GGA-PBEsol gives SnMg₄Te₄Se [Cm] a ΔEf of -0.7 eV/atom.
HSE gives CsBrF₆ [R3̄m] a theoretical lowest direct bandgap of 5.338 eV and an optical transition energy (median) of 9.482 eV.
GGA-PBEsol gives Ga₄Al₂As₃Bi₃ [P3m1] a ΔEf of -0.1 eV/atom.
PBEsol+DMFT predicts that In₃Co₄Ge [P4/mmm] (at 10 GPa) has a highest long-lived on-site d-electron moment in the paramagnetic (PM) phase of 0.250 μB, a largest instantaneous d-shell magnetic moment of 1.358 μB and a quasiparticle mass renormalization of 1.512.
GGA-PBEsol predicts that NaCl-type NpS (+2.4% biaxial strain in the (001) plane) has a V/N of 21 Å^3/atom.
HSE predicts that Fe₂MgSr₃O₉ [P3̄m1] (-3% biaxial strain in the (0001) plane) has a theoretical lowest direct bandgap of 1.900 eV and a maximum local spin moment of 2.709 μB.
SevenNet-l3i5 (machine-learned potential) gives ScYLi₂Te₄ [Imma] a VRH shear modulus G of 15.36 GPa, a polycrystalline Young's modulus (Hill) of 40.35 GPa, a highest phonon frequency at q = 0 for the cell used in the calculation of 235.7 1/cm, an E − E(P2/m ordering) of -0.436 meV atom⁻¹, an isotropic Poisson ratio (VRH) of 0.314 and a vL (polycrystal) of 3.372 km s⁻¹.
r²SCAN gives NiPtRhOs [Pmmm] (+3.6% biaxial strain in the (010) plane) a theoretical band-gap energy of 0.0 eV.
optB88-vdW predicts that Ga₂MgO₄ [R3m] has a ΔEf of -2.4 eV/atom.
r²SCAN gives Sn₂AgSb [R3̄m] (-1.5% biaxial strain in the (0001) plane, other dimensions held) a density of electronic states g(E) within roughly 0.2 eV on either side of the Fermi level of 0.380 states/eV per atom, an average Fermi velocity of 10.36 10⁵ m/s, a strain energy per atom of 4.770 meV atom⁻¹ and a mean in-plane normal stress in the tension-positive convention of -1.962 GPa.
LDA gives AlGa₂N₃ [Cm] (Cm order with 44% unlike pairs) a theoretical band-gap energy of 2.6 eV. Measurements on AlGa2N3 (alloy, P63mc) find a band gap of 4.09 eV (film, photoluminescence peak).
GGA-PBEsol gives Pd₅Mn [Amm2] a total magnetic moment per atom of 0.0 μB per atom.
EAM (force field) gives Fe5Co2Ni [Cmm2] (-1% uniaxial strain along [100]) a strain energy per atom of 0.268 meV atom⁻¹ and a uniaxial stress (tension positive) of -0.737 GPa.
v2-sregTM gives CdS [I4̄m2] (on the lattice of MnS) a hole effective mass (harmonic mean over directions) of 0.366 m0. As measured, unstrained CdS (wurtzite, P63mc) has a hole mass of 0.8 m_e.
HSE predicts that SrSiCl₆ [Fm3̄m] has a volumetric mass density of 2.063 g/cm3, an avg. NN distance rNN of 2.293 Å, an a of 10.19 Å and a mean distance between the strontium site and the 6 closest atoms of 2.886 Å.
r2SCAN+rVV10 gives C22H12Te4 [P-1] a theoretical lowest direct bandgap of 1.076 eV.
r²SCAN gives Pd₃MnHf₄ [P4/mmm] a volumetric mass density of 12.97 g/cm3, an avg. NN distance rNN of 2.813 Å, an a of 3.221 Å, a lattice parameter c of 13.42 Å and a mean first-shell distance at the Hf site of 2.963 Å.
TPSSh gives S [C2/c] (-0.75% biaxial strain in the (100) plane) a theoretical band-gap energy of 3.0 eV. Experiment gives unstrained S (Fddd) a band gap of 2.5 eV.
TASK predicts that Al₄P₃As [R3m] has an electron band mass of 0.32 m0.
r²SCAN predicts that MnCrSc₂CSi₂ [Cm] (Cm order with 33% unlike pairs) (remark: doubtful) has a ΔEf of -0.6 eV/atom.
r²SCAN gives ZnIrLaCa [Amm2] (-2.25% uniaxial strain along [001]) an a of 4.168 Å, a unit-cell parameter b of 4.198 Å, a lattice parameter c of 11.12 Å, a volumetric mass density of 7.448 g/cm3, an avg. NN distance rNN of 2.828 Å and a minimum first-shell coordination distance d_min of Ca of 3.082 Å.
r²SCAN gives Sn7S2SeTe4 [R3m] (on the lattice of Ge7S2SeTe4) a density of electronic states g(E) within roughly 0.4 eV on either side of the Fermi level of 0.171 states/eV per atom.
WC gives InS [I4/mmm] (at 1.5 GPa) a density of electronic states g(E) within roughly 0.2 eV on either side of the Fermi level of 0.038 states/eV per atom.
GGA-PBEsol gives Sc₃InN₄ [R3m] a compression modulus of 146 GPa.
DSH gives Bi₂Sr₅OTe [P4/mmm] (on the lattice of Sr5Bi2OSe) a theoretical lowest direct bandgap of 1.354 eV.
LAK predicts that TaNbCo2Al4 [P-4m2] has a density of electronic states g(E) within roughly 0.2 eV on either side of the Fermi level of 0.473 states/eV per atom.
PET-OMat-S (machine-learned potential) predicts that PdCo₂Pt [P3m1] has a lowest ω_opt(Γ) (< 0 if imaginary) of 62.07 1/cm.
GGA-PBEsol predicts that In₅Ru₄Fe [P4/mmm] (at 5 GPa) has a volume change of -2.774 %.
HSE predicts that Mo₃TiSe₂Te₆ [P3m1] has a theoretical band-gap energy of 0.0 eV.
GGA-PBEsol predicts that InCuNiZr [F4̄3m] has a density of electronic states g(E) within roughly 0.2 eV on either side of the Fermi level of 0.426 states/eV per atom and an average Fermi velocity of 3.960 10⁵ m/s.
r²SCAN gives Co₂Ag₂In₃Sb₃ [P3m1] (-3.6% uniaxial strain along [1-100], other dimensions held) an avg. NN distance rNN of 2.634 Å, a minimum first-shell coordination distance d_min of In of 2.592 Å and a longest In–X distance (X = first-shell neighbor) of 3.123 Å.
r²SCAN predicts that LiHfRhSn [F-43m] has a C44 of 98.67 GPa, an isotropic Poisson ratio (VRH) of 0.278, a vL (polycrystal) of 4.824 km s⁻¹, a transverse wave speed cT in a polycrystalline solid of 2.674 km s⁻¹ and a Debye temperature from elastic constants of 348.2 K.